Relaxed structures from a DFT study of Pt on Be's site in BeO (P63mc)

They can include metastable forms and reference structures, such as a clean host or a free molecule. Learned potentials proposed many of the starting structures, and made any amorphous part.

A periodic cell (Be51O52Pt, charge +1, atomic moments summing to 0.9 μB), relaxed in r2SCAN with forces of up to 0.31 eV/Å left:
104
Lattice="6.7271 6.991 0 -2.6908 9.3213 0 4.0363 2.3303 8.741" pbc="T T T"
Be 1.458 4.013 0.028
Be 5.312 6.053 0.03
Be -1.321 8.471 0.011
Be 3.925 8.516 0.018
Be 0.079 10.864 0.011
Be 5.372 11.003 0.019
Be 1.341 13.147 -0.001
O -1.356 8.541 1.647
O 1.336 8.547 1.649
O 4.024 8.544 1.647
O 2.702 10.872 1.648
O 5.385 10.895 1.649
O 1.363 3.9 1.664
O 4.035 3.865 1.672
O 0.003 6.216 1.652
O 2.702 6.223 1.658
O 5.37 6.194 1.664
O 6.686 8.569 1.742
O -0.001 10.873 1.652
O 4.031 13.208 1.652
Be 2.679 3.094 2.176
Be 4.025 5.437 2.176
Be 1.349 5.457 2.192
Be 5.335 7.746 2.214
Be -0.001 7.767 2.187
Be 2.676 7.774 2.191
Be -1.332 10.08 2.187
Be 1.352 10.09 2.182
Be 4.043 10.099 2.187
Be 6.726 10.153 2.215
Be 2.706 12.416 2.169
Be 5.384 12.446 2.191
Be 4.036 14.755 2.191
O 1.347 5.446 3.834
O -0.002 7.767 3.832
O 2.689 7.771 3.833
O 5.373 7.766 3.839
O 8.065 7.765 3.822
O 1.345 10.095 3.822
O 4.035 10.1 3.83
O 6.726 10.111 3.842
O 5.379 12.434 3.834
O 4.037 14.756 3.828
O 2.692 3.107 3.853
O 4.033 5.427 3.854
O 2.678 12.432 3.852
Be 4.028 3.883 4.149
Be 1.33 3.901 4.368
Be 2.676 6.23 4.367
Be 5.403 6.221 4.362
Be 1.34 8.543 4.364
Be 4.032 8.549 4.373
Be 6.726 8.549 4.368
Be -0.003 10.847 4.353
Be 2.685 10.857 4.362
Be 5.371 10.883 4.371
Be 4.047 13.214 4.365
Be 6.726 13.21 4.37
Be 5.382 15.528 4.364
O 2.684 6.244 6.006
O 5.418 6.24 5.99
O 4.039 8.545 6.018
O 9.403 8.501 5.983
O 1.337 8.55 6.011
O 6.741 8.556 6.013
O 2.68 10.864 5.999
O 5.365 10.883 6.015
O 8.048 10.881 6.005
O 4.044 13.206 6.002
O 6.739 13.203 6.018
O 5.382 15.513 6.01
O 3.986 3.91 6.38
Be 4.059 5.618 6.519
Be 9.268 9.989 6.517
Be 1.335 10.09 6.546
Be 2.783 12.371 6.542
Be 8.083 12.433 6.546
Be 4.044 14.751 6.549
Be 8.054 7.723 6.552
Be 2.677 7.805 6.55
Be 5.405 7.804 6.554
Be 4.036 10.088 6.553
Be 6.694 10.106 6.551
Be 5.404 12.431 6.554
Be 6.731 14.752 6.551
O 4.138 5.905 8.149
O 9.052 9.776 8.146
O 6.725 5.41 8.208
O 8.022 7.655 8.208
O 2.665 7.842 8.2
O 5.438 7.854 8.202
O 4.045 10.068 8.199
O 6.665 10.112 8.198
O 2.965 12.263 8.152
O 5.446 12.429 8.206
O 8.135 12.411 8.204
O 6.739 14.742 8.21
O 8.055 17.092 8.204
Pt 3.882 3.976 8.478
Be 4.058 8.556 8.739
Be 6.743 8.568 8.74
Be 5.358 10.875 8.739
Be 6.762 13.199 8.739
Be 8.062 15.55 8.739

A periodic cell (Be51O52Pt, charge +3, atomic moments summing to 0.9 μB), relaxed in r2SCAN with forces of up to 0.37 eV/Å left:
104
Lattice="6.7271 6.991 0 -2.6908 9.3213 0 4.0363 2.3303 8.741" pbc="T T T"
Be 0.01 6.202 0.013
Be 2.702 6.247 0.015
Be 1.363 8.518 0.008
Be 2.684 10.873 0.013
Be 4.001 13.216 0.011
Be 1.347 4.04 0.06
Be 5.378 6.135 0.051
Be -1.316 8.329 0.072
Be 3.945 8.615 0.056
Be 0.133 10.78 0.062
Be 5.217 11.013 0.07
Be 1.46 13.275 0.077
O -0.004 6.212 1.65
O 1.344 8.539 1.648
O 1.333 3.907 1.656
O 4.018 3.882 1.664
O 2.692 6.229 1.654
O 5.381 6.221 1.656
O -1.348 8.52 1.667
O 4.04 8.559 1.655
O 6.776 8.575 1.689
O 0.009 10.85 1.659
O 2.691 10.87 1.656
O 5.365 10.891 1.664
O 4.02 13.208 1.653
Be 2.654 3.086 2.165
Be 1.34 5.469 2.204
Be 4.017 5.481 2.177
Be 0.013 7.754 2.212
Be 2.68 7.78 2.199
Be 5.346 7.764 2.201
Be -1.288 10.048 2.242
Be 1.363 10.074 2.206
Be 4.034 10.103 2.216
Be 6.717 10.177 2.237
Be 2.717 12.399 2.174
Be 5.381 12.448 2.207
Be 4.035 14.751 2.214
O 2.693 3.11 3.839
O 1.337 5.444 3.829
O 4.03 5.44 3.837
O -0.01 7.766 3.849
O 2.686 7.779 3.829
O 5.391 7.779 3.816
O 1.337 10.091 3.833
O 4.039 10.097 3.837
O 6.732 10.107 3.842
O 2.681 12.425 3.84
O 5.38 12.428 3.834
O 4.032 14.756 3.839
O 8.076 7.76 3.852
Be 4.037 3.888 4.016
Be 2.653 6.241 4.34
Be 5.4 6.234 4.342
Be 2.686 10.834 4.344
Be 4.056 13.207 4.346
Be 1.335 3.908 4.365
Be 1.332 8.54 4.372
Be 4.032 8.547 4.364
Be 6.732 8.553 4.376
Be 0.006 10.857 4.369
Be 5.375 10.879 4.376
Be 6.719 13.21 4.374
Be 5.373 15.521 4.389
O 5.379 6.247 5.981
O 2.649 6.25 5.974
O 4.035 8.531 6.014
O 1.311 8.552 6.025
O 6.739 8.557 6.021
O 9.416 8.551 6.025
O 2.69 10.822 5.978
O 5.386 10.868 6.024
O 8.087 10.892 6.016
O 4.057 13.181 5.987
O 6.725 13.208 6.023
O 5.334 15.516 6.067
O 4.108 3.929 6.402
Be 4.005 5.631 6.419
Be 2.833 12.306 6.421
Be 2.621 3.075 6.484
Be 2.659 7.807 6.531
Be 5.398 7.802 6.534
Be 8.052 7.751 6.548
Be 1.336 10.082 6.541
Be 4.058 10.061 6.534
Be 6.728 10.104 6.545
Be 5.416 12.415 6.539
Be 8.059 12.452 6.54
Be 3.97 14.717 6.513
Be 6.699 14.754 6.549
O 3.904 5.863 8.131
O 2.978 12.101 8.136
O 6.385 5.231 8.201
O 8.069 7.75 8.226
O 2.645 7.837 8.202
O 5.42 7.813 8.2
O 4.074 10.043 8.199
O 6.756 10.104 8.206
O 9.331 10.064 8.211
O 5.435 12.41 8.204
O 8.067 12.45 8.212
O 6.682 14.758 8.225
O 8.055 17.088 8.216
Pt 4.262 4.012 8.441

A periodic cell (Be51O52Pt, atomic moments summing to 1.8 μB), relaxed in r2SCAN with forces of up to 0.29 eV/Å left:
104
Lattice="6.7271 6.991 0 -2.6908 9.3213 0 4.0363 2.3303 8.741" pbc="T T T"
Be 1.352 3.932 0.002
Be 0 6.194 0.004
Be 2.681 6.226 0.002
Be 5.32 6.18 0.001
Be 3.98 8.549 0.01
Be 2.72 10.885 0.011
Be 5.354 10.929 0.013
Be 1.324 13.189 0.005
Be 4.011 13.229 0.005
Pt 0.164 1.455 0.171
O -1.369 8.573 1.646
O 1.318 8.552 1.649
O 1.313 3.89 1.67
O 4.009 3.883 1.658
O -0.02 6.224 1.657
O 2.671 6.223 1.659
O 5.346 6.236 1.667
O 3.999 8.55 1.669
O -0.037 10.872 1.651
O 2.678 10.885 1.662
O 5.36 10.903 1.669
O 4.01 13.231 1.656
O 6.612 8.606 2.129
Be 2.661 3.112 2.194
Be 4.006 5.436 2.195
Be 1.327 5.453 2.194
Be -0.017 7.776 2.19
Be 2.656 7.778 2.194
Be 1.33 10.098 2.183
Be 4.024 10.104 2.198
Be 2.67 12.438 2.19
Be 5.358 12.453 2.19
Be 4.007 14.784 2.185
Be 5.282 7.766 2.311
Be -1.351 10.095 2.309
Be 6.679 10.178 2.313
O 2.666 3.109 3.845
O 4.012 5.433 3.843
O 1.33 5.454 3.836
O -0.024 7.774 3.837
O 2.658 7.78 3.841
O 1.323 10.1 3.82
O 4.03 10.098 3.84
O 2.675 12.435 3.835
O 5.366 12.446 3.831
O 4.02 14.781 3.825
O 5.304 7.746 3.935
O 8.079 7.757 3.911
O 6.704 10.17 3.938
Be 2.675 10.86 4.34
Be 4.034 13.229 4.342
Be 1.33 3.915 4.401
Be 4.014 3.885 4.371
Be 2.667 6.229 4.367
Be 5.358 6.207 4.396
Be 3.994 8.549 4.411
Be 1.318 8.55 4.372
Be 6.694 8.562 4.388
Be -0.006 10.877 4.391
Be 5.351 10.905 4.409
Be 6.713 13.215 4.374
Be 5.366 15.53 4.401
O 4.031 3.883 6.031
O 2.668 6.233 6.003
O 5.385 6.214 6.021
O 1.321 8.548 6.021
O 4.013 8.543 6.045
O 9.407 8.538 6.016
O 6.714 8.558 6.038
O 2.673 10.834 5.957
O 5.35 10.891 6.045
O 8.057 10.901 6.025
O 4.062 13.23 5.959
O 6.724 13.213 6.022
O 5.37 15.533 6.038
Be 2.748 12.391 6.433
Be 2.651 3.097 6.529
Be 4.023 5.475 6.523
Be 1.331 10.101 6.541
Be 4.026 14.755 6.546
Be 2.666 7.778 6.567
Be 5.373 7.773 6.563
Be 8.054 7.766 6.56
Be 4.021 10.089 6.562
Be 6.709 10.111 6.565
Be 5.386 12.44 6.555
Be 8.07 12.442 6.562
Be 6.715 14.762 6.563
O 3.055 12.215 7.962
O 4.015 5.706 8.119
O 9.176 9.979 8.124
O 6.714 5.412 8.204
O 8.037 7.726 8.215
O 2.65 7.81 8.217
O 5.397 7.787 8.217
O 4.058 10.032 8.213
O 6.687 10.103 8.215
O 5.464 12.434 8.213
O 8.087 12.437 8.217
O 6.718 14.765 8.216
O 8.06 17.109 8.201
Be 2.744 10.804 8.7
Be 5.373 10.868 8.736
Be 4.128 13.178 8.703

A periodic cell (Be51O52Pt, charge -1, atomic moments summing to 0.9 μB), relaxed in r2SCAN with forces of up to 0.26 eV/Å left:
104
Lattice="6.7271 6.991 0 -2.6908 9.3213 0 4.0363 2.3303 8.741" pbc="T T T"
O 1.362 3.873 1.648
O 4.046 3.855 1.635
O 0.012 6.183 1.633
O 2.713 6.204 1.632
O 5.385 6.199 1.633
O -1.327 8.515 1.632
O 1.351 8.522 1.629
O 4.051 8.528 1.628
O 0.027 10.845 1.647
O 2.717 10.859 1.635
O 5.391 10.873 1.635
O 4.035 13.201 1.634
O 6.738 8.529 1.968
Be 2.698 3.08 2.169
Be 1.365 5.421 2.153
Be 4.046 5.414 2.162
Be 0.014 7.74 2.159
Be 5.376 7.743 2.208
Be 2.705 7.756 2.151
Be -1.318 10.067 2.215
Be 1.367 10.073 2.154
Be 4.062 10.075 2.16
Be 6.737 10.101 2.218
Be 2.701 12.41 2.166
Be 5.388 12.419 2.163
Be 4.043 14.756 2.159
O 2.703 3.087 3.824
O 1.354 5.429 3.797
O 4.043 5.409 3.819
O 0.012 7.742 3.809
O 2.698 7.759 3.802
O 1.363 10.072 3.796
O 4.058 10.073 3.809
O 2.7 12.405 3.818
O 5.391 12.414 3.81
O 4.049 14.744 3.804
O 5.366 7.734 3.862
O 8.11 7.729 3.863
O 6.735 10.115 3.867
Be 2.689 6.207 4.324
Be 1.352 8.525 4.341
Be 6.74 8.529 4.35
Be 2.705 10.835 4.327
Be 4.053 13.194 4.334
Be 6.738 13.187 4.346
Be 1.353 3.883 4.352
Be 4.046 3.861 4.363
Be 5.396 6.191 4.352
Be 4.042 8.52 4.364
Be 0.022 10.844 4.353
Be 5.387 10.864 4.368
Be 5.398 15.509 4.36
O 2.668 6.224 5.947
O 2.701 10.808 5.948
O 4.051 3.867 6.032
O 5.419 6.201 5.977
O 1.342 8.528 5.984
O 4.045 8.509 6.005
O 6.748 8.535 6.004
O 5.374 10.86 6.009
O 8.064 10.885 5.971
O 4.072 13.191 5.962
O 6.737 13.191 5.99
O 5.399 15.506 5.995
O 6.743 17.823 5.971
Be 2.638 3.055 6.525
Be 4.031 5.518 6.494
Be 8.085 7.738 6.541
Be 2.681 7.766 6.542
Be 5.411 7.752 6.549
Be 1.35 10.079 6.522
Be 4.048 10.053 6.547
Be 6.733 10.09 6.543
Be 2.78 12.342 6.486
Be 5.405 12.412 6.55
Be 8.084 12.419 6.523
Be 4.056 14.732 6.528
Be 6.736 14.738 6.535
O 3.978 5.926 8.042
O 3.107 12.092 8.033
O 9.077 9.883 8.052
O 6.765 5.407 8.163
O 8.055 7.677 8.186
O 2.632 7.844 8.187
O 5.447 7.784 8.186
O 4.086 9.98 8.187
O 6.678 10.091 8.183
O 5.479 12.415 8.19
O 8.097 12.422 8.173
O 6.739 14.741 8.187
O 8.065 17.086 8.173
Pt 4.251 3.976 8.624
Be 5.401 6.199 8.717
Be 4.068 8.487 8.712
Be 6.75 8.537 8.708
Be 9.381 8.514 8.702
Be 2.746 10.755 8.715
Be 5.379 10.849 8.709
Be 8.047 10.843 8.7
Be 4.07 13.164 8.716
Be 6.765 13.188 8.717
Be 9.372 13.284 8.719
Be 5.384 15.492 8.714
Be 8.049 15.557 8.717

A periodic cell (Be51O52Pt, charge -2), relaxed in r2SCAN with forces of up to 0.17 eV/Å left:
104
Lattice="6.7271 6.991 0 -2.6908 9.3213 0 4.0363 2.3303 8.741" pbc="T T T"
Be 1.439 4.015 0.038
Be 5.332 6.101 0.042
Be 0.013 6.222 0.003
Be 2.733 6.293 0.006
Be 1.324 8.574 0.005
Be 4.052 8.604 0.021
Be 2.661 10.917 0.016
Be 5.368 10.884 0.023
Be 1.32 13.171 0.017
Be 4.031 13.239 0.011
O 1.369 3.92 1.688
O 4.036 3.884 1.675
O 0.011 6.229 1.671
O 2.71 6.249 1.674
O 5.384 6.212 1.687
O -1.34 8.557 1.67
O 1.339 8.564 1.673
O 4.022 8.567 1.704
O -0.002 10.881 1.67
O 2.69 10.893 1.673
O 5.378 10.916 1.702
O 4.038 13.23 1.667
O 6.754 8.551 2.037
Be 2.684 3.106 2.202
Be 1.361 5.465 2.205
Be 4.041 5.454 2.205
Be 0 7.785 2.194
Be 2.695 7.796 2.208
Be 5.4 7.793 2.239
Be -1.342 10.109 2.245
Be 1.343 10.115 2.195
Be 4.051 10.114 2.207
Be 6.736 10.105 2.237
Be 2.704 12.438 2.189
Be 5.39 12.449 2.199
Be 4.044 14.785 2.201
O 2.69 3.108 3.836
O 1.359 5.464 3.849
O 4.041 5.451 3.835
O 0.011 7.777 3.849
O 1.363 10.106 3.84
O 2.727 12.425 3.81
O 5.397 12.452 3.849
O 4.05 14.775 3.844
O 2.691 7.787 3.861
O 5.355 7.762 3.913
O 8.122 7.751 3.914
O 4.056 10.105 3.86
O 6.738 10.159 3.914
Be 4.061 3.88 4.331
Be 1.359 3.91 4.405
Be 2.701 6.23 4.392
Be 5.388 6.222 4.404
Be 1.351 8.557 4.391
Be 4.041 8.551 4.413
Be 6.743 8.562 4.362
Be 0.02 10.881 4.405
Be 2.708 10.876 4.375
Be 5.392 10.9 4.407
Be 4.053 13.224 4.373
Be 6.738 13.222 4.389
Be 5.397 15.542 4.406
O 4.12 3.853 5.885
O 2.686 6.24 6.016
O 5.423 6.227 6.016
O 9.444 8.537 6.016
O 1.346 8.553 6.033
O 6.754 8.574 6.041
O 2.705 10.844 5.998
O 5.378 10.899 6.048
O 8.077 10.917 6.028
O 4.074 13.226 5.995
O 6.729 13.229 6.022
O 5.393 15.536 6.041
O 4.047 8.549 6.056
Be 2.732 12.414 6.543
Be 2.705 3.152 6.605
Be 4.027 5.437 6.602
Be 2.697 7.78 6.597
Be 5.414 7.783 6.585
Be 8.089 7.779 6.58
Be 1.35 10.116 6.566
Be 4.041 10.104 6.59
Be 6.742 10.13 6.59
Be 5.388 12.452 6.582
Be 8.083 12.455 6.586
Be 4.036 14.761 6.567
Be 6.731 14.772 6.575
O 4.153 6.012 8.138
O 9.003 9.742 8.143
O 2.95 12.275 8.094
O 6.721 5.427 8.222
O 8.022 7.661 8.232
O 2.643 7.858 8.228
O 5.469 7.896 8.231
O 4.047 10.072 8.23
O 6.667 10.17 8.229
O 5.408 12.464 8.227
O 7.969 12.54 8.199
O 6.713 14.791 8.226
O 8.062 17.102 8.218
Pt 3.637 4.142 8.503
Be 2.705 10.893 8.736
Be 4.016 13.186 8.738

A periodic cell (Be51O52Pt, charge -4), relaxed in r2SCAN with forces of up to 0.17 eV/Å left:
104
Lattice="6.7271 6.991 0 -2.6908 9.3213 0 4.0363 2.3303 8.741" pbc="T T T"
Be 5.495 10.518 0.04
Be 3.982 13.311 0.001
O -1.342 8.546 1.648
O 4.028 3.884 1.651
O 1.377 3.951 1.674
O 0.005 6.236 1.668
O 5.363 6.232 1.661
O 2.716 6.258 1.673
O 1.345 8.565 1.659
O 4.029 8.563 1.673
O 0.003 10.873 1.663
O 2.698 10.889 1.653
O 5.336 10.934 1.678
O 3.997 13.256 1.675
Be 6.731 10.002 1.767
Be 5.373 12.446 2.149
Be 2.655 3.117 2.169
Be 4.03 5.444 2.181
Be 1.346 5.454 2.167
Be 0.001 7.774 2.179
Be 2.693 7.796 2.199
Be -1.33 10.083 2.25
Be 1.349 10.113 2.175
Be 4.058 10.112 2.202
Be 2.687 12.439 2.173
Be 4.024 14.794 2.183
Be 5.342 7.762 2.274
O 6.717 8.491 2.314
O 2.671 3.09 3.809
O 4.022 5.408 3.813
O 1.333 5.451 3.809
O -0.002 7.747 3.824
O 2.666 7.778 3.841
O 1.367 10.098 3.812
O 2.698 12.415 3.807
O 5.371 12.445 3.824
O 4.037 14.77 3.822
O 5.263 7.7 3.931
O 8.174 7.697 3.912
O 4.041 10.082 3.852
O 6.71 10.167 3.994
Be 6.717 8.571 4.125
Be 4.017 3.857 4.333
Be 4.041 13.21 4.344
Be 1.31 3.89 4.364
Be 2.665 6.213 4.359
Be 5.359 6.185 4.408
Be 1.333 8.54 4.41
Be 2.701 10.849 4.358
Be 0.022 10.859 4.381
Be 5.393 10.878 4.393
Be 6.723 13.195 4.361
Be 5.399 15.516 4.401
Be 4.002 8.517 4.451
O 4.038 3.791 5.912
O 2.624 6.167 5.92
O 5.436 6.161 5.992
O 6.751 8.534 6.029
O 9.418 8.526 5.985
O 1.252 8.58 5.982
O 2.692 10.808 5.97
O 8.064 10.898 6
O 4.055 13.2 5.963
O 6.705 13.209 6.005
O 5.378 15.511 6.021
O 4.068 8.521 6.065
O 5.351 10.889 6.056
Be 2.655 3.078 6.523
Be 8.063 7.766 6.543
Be 1.333 10.064 6.544
Be 6.729 10.086 6.535
Be 2.72 12.374 6.492
Be 8.07 12.437 6.528
Be 4.045 14.74 6.546
Be 5.437 7.756 6.613
Be 4.033 10.063 6.592
Be 5.375 12.434 6.58
Be 6.749 14.774 6.556
Be 4.056 5.361 6.659
Be 3.016 7.501 6.877
O 3.892 6.468 7.782
O 3.015 12.184 8.011
O 9.095 9.896 8.052
O 6.772 5.448 8.168
O 8.061 7.717 8.213
O 5.502 7.915 8.237
O 4.102 10.09 8.229
O 6.707 10.167 8.211
O 5.435 12.474 8.22
O 8.044 12.467 8.172
O 6.719 14.788 8.216
O 8.018 17.185 8.198
O 2.593 8.141 8.25
Pt 4.091 4.149 8.688
Be 5.247 6.065 8.699
Be 4.056 8.556 8.739
Be 6.767 8.608 8.737
Be 9.371 8.553 8.722
Be 2.72 10.84 8.709
Be 5.392 10.914 8.724
Be 8.103 10.901 8.715
Be 3.95 13.233 8.723
Be 6.752 13.239 8.728
Be 5.357 15.532 8.725

A periodic cell (Be51O52Pt, charge -1, atomic moments summing to 0.9 μB), relaxed in r2SCAN with forces of up to 0.36 eV/Å left:
104
Lattice="6.7271 6.991 0 -2.6908 9.3213 0 4.0363 2.3303 8.741" pbc="T T T"
Be 1.353 3.881 0.004
Be 2.723 10.872 -0.001
Pt 0.304 1.458 0.196
O 4.034 3.884 1.649
O 1.333 8.547 1.648
O -1.349 8.569 1.631
O 4.026 13.233 1.642
O 1.342 3.898 1.679
O -0.004 6.219 1.651
O 2.69 6.221 1.651
O 5.365 6.234 1.652
O 4.008 8.547 1.652
O 0.053 10.88 1.69
O 2.713 10.884 1.654
O 5.378 10.906 1.656
O 6.603 8.632 2.143
Be 2.691 3.108 2.194
Be 1.347 5.45 2.182
Be 4.032 5.438 2.178
Be -0.008 7.779 2.174
Be 2.674 7.774 2.175
Be -1.337 10.144 2.238
Be 1.365 10.097 2.183
Be 4.051 10.097 2.179
Be 2.69 12.436 2.177
Be 5.372 12.451 2.174
Be 4.026 14.794 2.167
Be 5.302 7.771 2.277
Be 6.701 10.181 2.295
O 2.683 3.113 3.843
O 4.026 5.431 3.831
O 1.345 5.459 3.827
O -0.008 7.77 3.826
O 2.677 7.774 3.829
O 1.351 10.086 3.819
O 4.05 10.092 3.827
O 2.689 12.431 3.824
O 5.379 12.444 3.818
O 4.032 14.78 3.812
O 5.319 7.741 3.923
O 8.091 7.761 3.886
O 6.718 10.175 3.933
Be 2.693 10.852 4.328
Be 4.047 13.23 4.329
Be 1.344 3.916 4.393
Be 4.024 3.884 4.372
Be 2.684 6.224 4.363
Be 5.371 6.205 4.386
Be 1.336 8.542 4.364
Be 4.014 8.543 4.399
Be 6.711 8.56 4.367
Be 0.007 10.87 4.369
Be 5.366 10.903 4.401
Be 6.724 13.213 4.366
Be 5.38 15.54 4.376
O 2.683 10.817 5.935
O 4.072 13.232 5.939
O 4.038 3.874 6.016
O 2.678 6.225 5.995
O 5.398 6.204 6.011
O 1.334 8.535 6.009
O 4.026 8.533 6.035
O 9.42 8.519 5.988
O 6.726 8.551 6.03
O 5.354 10.891 6.037
O 8.054 10.905 6.004
O 6.73 13.211 6.013
O 5.384 15.528 6.016
Be 2.749 12.383 6.412
Be 2.644 3.082 6.545
Be 4.034 5.457 6.536
Be 1.338 10.094 6.526
Be 4.041 14.751 6.543
Be 2.679 7.766 6.56
Be 5.387 7.76 6.561
Be 8.069 7.762 6.556
Be 4.028 10.084 6.555
Be 6.716 10.108 6.56
Be 5.384 12.441 6.565
Be 8.076 12.432 6.556
Be 6.723 14.757 6.555
O 3.099 12.167 7.901
O 4.022 5.701 8.112
O 9.081 9.922 8.063
O 6.738 5.417 8.188
O 8.034 7.699 8.204
O 2.659 7.802 8.205
O 5.405 7.773 8.209
O 4.067 10.013 8.201
O 6.658 10.096 8.203
O 5.462 12.435 8.215
O 8.093 12.428 8.204
O 6.733 14.757 8.206
O 8.064 17.097 8.181
Be 4.049 8.51 8.736
Be 6.724 8.546 8.728
Be 9.362 8.54 8.711
Be 2.741 10.805 8.676
Be 5.369 10.872 8.73
Be 8.031 10.85 8.719
Be 4.054 13.187 8.732
Be 9.409 13.236 8.739
Be 5.371 15.509 8.732
Be 8.06 15.557 8.728

A periodic cell (Be111O112Pt, charge +2, atomic moments summing to 1.8 μB), relaxed in r2SCAN with forces of up to 0.11 eV/Å left:
224
Lattice="-1.3454 11.6517 -4.3705 -9.4179 6.991 4.3705 9.4179 -2.3303 8.741" pbc="T T T"
O -1.346 8.546 -2.72
O -2.699 10.864 -2.713
O 0.005 10.863 -2.712
O -4.049 13.204 -2.713
Be -1.347 10.086 -2.165
Be -2.749 12.395 -2.134
O 0 3.485 -0.577
O -1.376 5.505 -0.533
O -2.698 7.789 -0.534
O 0 7.787 -0.532
O -4.042 10.101 -0.532
O -1.348 10.104 -0.529
O 1.347 10.103 -0.531
O -5.382 12.423 -0.531
O -2.697 12.425 -0.523
O -6.713 14.742 -0.535
Pt 0.001 1.555 -0.218
Be -1.432 4.011 0.043
Be -2.716 6.256 0.007
Be 0 6.255 0.007
Be -4.037 8.554 0.001
Be -1.346 8.554 0.007
Be 1.349 8.555 0.006
Be -5.378 10.877 0.005
Be -2.694 10.868 0.016
Be 0 10.868 0.016
Be -6.721 13.201 0.001
Be -4.043 13.204 0.015
Be -1.346 13.201 0.015
Be -8.05 15.493 0.006
Be -5.376 15.529 0.004
Be -9.353 17.727 0.042
O -6.706 8.55 1.63
O -4.026 8.549 1.649
O -8.058 10.891 1.631
O 2.679 10.877 1.649
O -4.035 3.882 1.65
O -1.351 3.896 1.662
O 1.35 3.895 1.661
O -5.38 6.213 1.655
O -2.693 6.222 1.657
O 0.001 6.219 1.656
O 2.694 6.22 1.658
O -1.341 8.547 1.655
O 1.345 8.546 1.656
O 4.036 8.547 1.656
O -5.382 10.875 1.657
O -2.692 10.875 1.656
O -0.005 10.875 1.656
O -9.419 13.208 1.655
O -6.719 13.213 1.65
O -4.037 13.204 1.656
O -1.346 13.204 1.652
O -8.067 15.529 1.655
O -5.377 15.538 1.651
O -0.001 1.553 1.755
Be 1.402 0.742 2.236
Be -2.702 3.112 2.204
Be 2.701 3.11 2.204
Be 0 3.171 2.235
Be -4.031 5.436 2.188
Be 4.033 5.43 2.187
Be -1.348 5.464 2.201
Be 1.349 5.462 2.202
Be -5.341 7.764 2.179
Be -2.682 7.777 2.188
Be 0.001 7.776 2.19
Be 2.685 7.771 2.188
Be -6.716 10.105 2.177
Be -4.031 10.101 2.188
Be -1.348 10.1 2.191
Be 1.333 10.099 2.187
Be 3.995 10.096 2.179
Be -5.378 12.431 2.188
Be -2.691 12.427 2.19
Be -0.001 12.425 2.19
Be -8.056 12.467 2.181
Be -9.415 14.765 2.191
Be -6.717 14.764 2.19
Be -4.042 14.752 2.187
Be -8.054 17.073 2.201
O 1.351 0.772 3.848
O 4.04 0.777 3.84
O -2.686 3.102 3.84
O 0 3.111 3.848
O 2.687 3.1 3.841
O 5.38 3.105 3.838
O -6.686 5.377 3.836
O -4.02 5.428 3.836
O -1.339 5.439 3.848
O 1.34 5.437 3.848
O 4.023 5.416 3.836
O -7.746 7.578 3.791
O 5.34 7.707 3.835
O -5.309 7.762 3.835
O -2.67 7.768 3.837
O 0 7.763 3.846
O 2.677 7.76 3.838
O 6.399 9.909 3.791
O -6.739 10.091 3.842
O -4.033 10.099 3.84
O -1.35 10.099 3.84
O 1.323 10.097 3.838
O 3.965 10.093 3.835
O -5.381 12.431 3.839
O -2.69 12.43 3.839
O -0.003 12.429 3.838
O -8.042 12.495 3.838
O -6.716 14.779 3.84
O -4.037 14.76 3.835
Be 4.033 -0.774 4.373
Be 2.697 1.551 4.385
Be 5.378 1.558 4.371
Be -1.351 3.883 4.378
Be 1.352 3.882 4.378
Be 4.033 3.873 4.374
Be -5.349 6.195 4.373
Be -2.687 6.217 4.367
Be 0 6.217 4.371
Be 2.691 6.21 4.367
Be 5.36 6.171 4.374
Be 6.661 8.405 4.412
Be -3.989 8.55 4.376
Be 1.34 8.547 4.365
Be 4.005 8.527 4.372
Be -6.574 8.556 4.412
Be -1.34 8.551 4.366
Be -5.358 10.887 4.375
Be -2.688 10.879 4.372
Be -0.012 10.876 4.371
Be 2.643 10.877 4.375
Be 5.229 10.889 4.412
Be -7.985 11.001 4.414
Be -6.701 13.246 4.378
Be -4.033 13.202 4.368
Be -1.346 13.197 4.368
Be 1.341 13.201 4.368
Be -5.378 15.545 4.37
Be -2.691 15.51 4.352
O 6.706 -0.769 6.001
O 2.69 1.552 6.026
O 5.381 1.555 6.026
O -1.348 3.882 6.023
O 1.348 3.88 6.023
O 4.034 3.88 6.024
O 6.719 3.893 6.018
O -5.379 6.213 6.021
O -2.692 6.216 6.02
O 2.693 6.212 6.02
O 5.376 6.209 6.023
O -6.716 8.542 6.029
O -4.029 8.546 6.024
O -1.344 8.549 6.021
O 1.346 8.548 6.021
O 4.033 8.542 6.019
O -5.385 10.87 6.02
O -2.693 10.875 6.023
O -0.005 10.875 6.024
O 2.684 10.872 6.024
O -4.041 13.193 6.018
O -1.346 13.204 6.024
O 1.349 13.194 6.018
O -2.697 15.514 6
O 0 6.214 6.059
Be 6.714 0.786 6.547
Be -1.376 5.42 6.516
Be 1.376 5.419 6.516
Be 0 7.805 6.515
Be 2.69 7.768 6.549
Be -4.061 14.725 6.548
Be -1.346 14.743 6.545
Be 4.031 0.777 6.557
Be 0 3.098 6.551
Be 2.696 3.099 6.557
Be 5.377 3.111 6.556
Be 8.055 3.146 6.551
Be -4.037 5.434 6.554
Be 4.04 5.429 6.555
Be 6.721 5.443 6.559
Be -5.358 7.76 6.57
Be -2.689 7.773 6.55
Be 5.362 7.752 6.569
Be -4.033 10.099 6.559
Be -1.349 10.107 6.553
Be 1.339 10.105 6.555
Be 4.013 10.088 6.57
Be -2.693 12.422 6.554
Be 0 12.422 6.554
Be 2.691 12.42 6.558
O 4.033 0.777 8.209
O 6.739 0.773 8.213
O 0 3.105 8.2
O 2.691 3.106 8.206
O 5.378 3.112 8.21
O -4.034 5.443 8.203
O -1.344 5.439 8.212
O 1.345 5.437 8.212
O 4.035 5.437 8.205
O -2.691 7.771 8.2
O 0 7.767 8.212
O 2.692 7.768 8.199
O -1.347 10.099 8.205
O 1.344 10.098 8.206
O -2.693 12.424 8.207
O 0.001 12.423 8.209
O -1.346 14.77 8.211
Be 0.001 6.215 8.337
Be 5.357 1.568 8.745
Be 1.345 3.857 8.723
Be 4.033 3.885 8.74
Be -2.712 6.23 8.723
Be 2.713 6.227 8.723
Be -1.367 8.559 8.723
Be 1.367 8.557 8.724
Be -2.696 10.873 8.738
Be -0.002 10.872 8.74
Be -1.346 13.177 8.744
O 1.35 3.863 10.371
O -1.36 8.562 10.372
O -0.001 6.214 10.84
Be 2.714 3.073 10.92
Be -1.478 5.362 10.864
Be 1.476 5.361 10.866
Be 0 7.92 10.867
